[r2SCAN] Si4GeSn3 (Cmm2): longest distance from Ge to its first shell of neighbours = 2.634 Å
[LDA+U] Li2TiWO6 (R3): calculated smallest direct gap = 2.944 eV
[revPBE+D3(BJ)] trigonal Ag2Cl (P-3m1): calculated band gap = 0.0 eV
[PBE] FePtAuNi (Pmmm): net moment = 0.0 μB/atom
[PBEsol] hexagonal ordered Pd2Si0.5Ge0.5 (P-6m2) (remark: without LO-TO splitting): top optical phonon = 295 cm-1
[PBEsol] ScInSi2O7 (C2), at 3 GPa: mean electron mass = 0.52 m_e
[PBE+U] Cu2V3NbO8 (R-3m): energy of formation = -2.2 eV/atom
[PBE] 4H-SiC (P6_3mc), (0001) plane strained biaxially by -1.6%: lowest optical phonon at the zone centre (negative if imaginary) = 190.4 cm⁻¹, mean electronic relative permittivity = 7.068; vs expt.: unstrained SiC (4H, P63mc): electronic permittivity 6.78 (along c)
[SevenNet-l3i5+D3(BJ) (machine-learned potential)] monoclinic ZrO2: volume = 12 Å³/atom; vs expt.: volume 11.73 Å³/atom (298 K, diffraction)
[MACE-MPA-0 (machine-learned potential)] stishovite (SiO2) (P42/mnm), +1.2% uniaxial strain along [110]: energy relative to the unstrained cell = 1.807 meV/atom, uniaxial stress, positive in tension = 5.832 GPa
[LDA] trigonal InBNP (P3m1): energy of formation = -0.2 eV/atom
[AM05] monoclinic ordered PdNiGe0.5Si1.5 (Pm): volume = 13 Å³/atom